mBEEF run on Fe3Ge (Fm-3m), spins ferromagnetic finished: density of states N(E) averaged over approximately EF ± 0.2 eV = 0.791 states/eV per atom, Fermi-surface average of vF = 3.568 10⁵ m/s, spin polarization around the Fermi energy = -48.50 %, highest spin moment of any atom = 2.579 Bohr magnetons [experiment: Fe3Ge (Pm-3m): ordered moment = 2.2 μB (for Fe, magnetization and Mossbauer spectroscopy)]
optB88-vdW run on Sn3GaMg4Ba2 (P-4m2), +1.5% uniaxial deformation along [001] finished: density of states N(E) averaged over approximately EF ± 0.2 eV = 0.366 states/eV per atom
TM run on niobium (Fd-3m) finished: density of states N(E) averaged over approximately EF ± 0.2 eV = 1.015 states/eV per atom, ΔE vs. BCC = 164.2 meV/atom
HSE06 run on NiLaAs2 (P4/nmm), biaxially strained by +2% in the (001) plane, cell otherwise fixed finished: density of states N(E) averaged over approximately EF ± 0.2 eV = 0.381 states/eV per atom, E(ε) − E(0) = 10.40 meV/atom, average in-plane normal stress (+ tensile, − compressive) = 3.922 GPa